Simulation summary

At the PBE level, HgCr<sub>2</sub>S<sub>4</sub> (mercury chromium sulfide) (space group Fd-3m) shows a largest local spin magnetic moment μ<sub>spin</sub> of 2.738 Bohr magnetons. When HgCr2S4 (Fd-3m) is measured, the ordered moment is 2.71 μB (for Cr, 4.2 K).

According to PBE+U, AgMnTlO<sub>3</sub> (space group Pnma) has a largest local spin magnetic moment μ<sub>spin</sub> of 3.320 Bohr magnetons.

According to r2SCAN, Na<sub>3</sub>Li<sub>3</sub>NiO<sub>4</sub> (space group P6<sub>3</sub>mc) has a largest local spin magnetic moment μ<sub>spin</sub> of 1.580 Bohr magnetons.

According to LDA+U, MnI<sub>2</sub> (manganese iodide) (space group P-3m1) (remark: not the ground state) has a largest local spin magnetic moment μ<sub>spin</sub> of 4.555 Bohr magnetons. Measurements on it find an ordered moment of 4.6 μB (CdI2 type, for Mn, helimagnetic phase).

According to PBE+U, CuCdNiF<sub>6</sub> (space group P-31c) has a largest local spin magnetic moment μ<sub>spin</sub> of 1.840 Bohr magnetons.

According to rev-vdW-DF2, Ge<sub>2</sub>TiSbTe<sub>5</sub> (space group P3m1) (ε = -3% along [11-20], all other strain components zero) has a largest local spin magnetic moment μ<sub>spin</sub> of 0.777 Bohr magnetons, a strain-induced change in total energy of 7.186 meV atom⁻¹ and an applied uniaxial stress (σ > 0 for tension) of -2.702 GPa.

At the PBE+U level, V<sub>2</sub>In<sub>4</sub>O<sub>9</sub> (space group Pbam) shows a largest local spin magnetic moment μ<sub>spin</sub> of 1.820 Bohr magnetons.

According to PBEsol, CoAg2Al (space group P3m1) (remark: doubtful) has a largest local spin magnetic moment μ<sub>spin</sub> of 1.128 Bohr magnetons.

According to PBEsol, a sheet of CrGeTe3 (+1.2% biaxial strain in its plane) has a largest local spin magnetic moment μ<sub>spin</sub> of 3.007 Bohr magnetons, a strain-induced change in total energy of 2.532 meV atom⁻¹ and a mean in-plane stress (σ<sub>xx</sub> + σ<sub>yy</sub>)/2 (negative in compression) of 0.880 N/m.

At the LDA+U level, CrSBr (chromium sulfide bromide) (space group Pmmn) (FM) shows a largest local spin magnetic moment μ<sub>spin</sub> of 2.898 Bohr magnetons. Measurements on CrSBr (orthorhombic FeOCl-type, Pmmn) find an ordered moment of 3.09 μB (for Cr, 1.8 K, neutron powder diffraction).

At the HSEsol level, an atomically thin sheet of CuF<sub>2</sub> (copper(II) fluoride) shows a largest local spin magnetic moment μ<sub>spin</sub> of 0.803 Bohr magnetons.

According to HSE03, rhombohedral bismuth ferrite (space group R3c) (uniaxially strained by +2% along [0001]) (remark: not the ground state) has a largest local spin magnetic moment μ<sub>spin</sub> of 4.217 Bohr magnetons. Experimentally, unstrained BiFeO3 (rhombohedrally distorted perovskite, R3c) has an ordered moment of 4.11 μB (single crystal, for Fe).

At the PBE+U level, NaCoFeF<sub>6</sub> (space group P4<sub>2</sub>nm) shows a largest local spin magnetic moment μ<sub>spin</sub> of 4.420 Bohr magnetons.

According to PBEsol, LiVF3 (space group R-3) has a largest local spin magnetic moment μ<sub>spin</sub> of 2.288 Bohr magnetons.

According to PBE+U, Cr<sub>6</sub>MoO<sub>12</sub> (space group R-3) has a largest local spin magnetic moment μ<sub>spin</sub> of 2.980 Bohr magnetons.

According to PBEsol, Rh$_4$CuCoO$_8$ (space group F$\bar{4}$3m, #216) (-0.75% axial strain in the [001] direction) has a largest local spin magnetic moment μ<sub>spin</sub> of 2.385 Bohr magnetons, a strain-induced change in total energy of 0.214 meV atom⁻¹ and an applied uniaxial stress (σ > 0 for tension) of -0.782 GPa.